Computed values

Within PBEsol, Sc5Bi2 (Pnma, No. 62) is found to have a formation energy from the elements of -0.32 eV/atom. Na2HgO2 (I4/mmm) was studied in r2SCAN+rVV10, where its cell volume per atom equals 14.9 Å3/atom. As measured, it has a volume of 15.58 Å³/atom (diffraction).